Within GGA-PBE, a (001) film of GeO2 (about 9 Å thick) is found to have an ionization potential of 7.05 eV.
Within DFT-LDA, a neutral oxygen vacancy defect (v_O) in a sheet of ZnH₂O₂ (supercell of 35 atoms) (remark: doubtful) is found to have an ionization potential of 3.88 eV.
Within r²SCAN, the (001) face of KCl (12.5 Å thick film) is found to have an ionization potential of 6.55 eV. Experiment gives KCl (Fm-3m) an ionisation energy of 8.6 eV (slow-electron absorption).
A neutral As-on-Se antisite (site 1 of 2) in a sheet of As2Se3 (30-atom cell) was studied in RPBE, where its ionization potential equals 4.76 eV.
Within GGA-PBEsol, the (001) face of SrZrO₃ (Pnma, no. 62) (8.6 Å thick film) is found to have an ionization potential of 5.84 eV.
The (110) face of chalcopyrite AgGaS₂ (4.1 Å thick film) was studied in GGA-PBE, where its ionization potential equals 6.29 eV.
The (11-20) surface of LiInTe2 (P3m1) (6.9 Å film) was studied in GGA-PBE, where its ionization potential equals 5.42 eV.
Within rev-vdW-DF2, the (001) face of wulfenite (PbMoO₄) (15.4 Å thick film) is found to have an ionization potential of 7.46 eV.
Within HSEsol, a sheet of Hf2ZrS6 is found to have an ionization potential of 7.04 eV.
Within revTPSS, the (100) face of In₅P₂As₂Sb (I4̄m2, no. 119) (4.3 Å thick film) is found to have an ionization potential of 4.78 eV.
Within HSE, a sheet of Hf3S5Se is found to have an ionization potential of 6.72 eV.
The (010) surface of GeSiO4 (P21/c) (8.7 Å film) was studied in GGA-PBEsol, where its ionization potential equals 8.30 eV.
Within HSE06@PBE, the (112̄0) face of ZnSiN₂ (R3m, no. 160) (9.3 Å thick film) is found to have an ionization potential of 6.40 eV.
The (0001) face of InGaO₃ (R3̄, no. 148) (4.7 Å thick film) was studied in GGA-PBEsol, where its ionization potential equals 5.34 eV.
The (100) surface of BaSeS3 (P21/m) (16.3 Å film) was studied in PBEsol+D3(BJ), where its ionization potential equals 4.79 eV.
The (112̄0) face of Al₅PAs₃Sb (R3m, no. 160) (8.2 Å thick film) was studied in GGA-PBE, where its ionization potential equals 5.16 eV.
Within HSE06@PBE, the (100) face of beta-Ga₂O₃ (11.9 Å thick film) is found to have an ionization potential of 8.39 eV.
The (111) face of antifluorite Na₂O (19.2 Å thick film) was studied in HSE06@PBE, where its ionization potential equals 4.34 eV.
Within LAK, the (112̄0) face of Ga₅PAs₂Sb₂ (R3m, no. 160) (8.2 Å thick film) is found to have an ionization potential of 5.02 eV.
The (010) face of InGa₃AsPSb₂ (Cm, no. 8) (10.5 Å thick film) was studied in DFT-LDA, where its ionization potential equals 4.89 eV.
The (010) face of Pb₃Sn₂S₅ (C2/m, no. 12) (4.2 Å thick film) was studied in GGA-PBEsol, where its ionization potential equals 4.85 eV.
The (100) face of Ga₂NP (Pmn2₁, no. 31) (7.0 Å thick film) was studied in HSE, where its ionization potential equals 6.16 eV.
Within GGA-PBEsol, the (11-20) surface of Ge2Sn (P-3m1) (8.4 Å film, hydrogen-capped) is found to have an ionization potential of 4.49 eV.
Within DFT-LDA, the (100) face of beta-NaFeO2-type ZnGeN₂ (13.6 Å thick film) is found to have an ionization potential of 5.60 eV.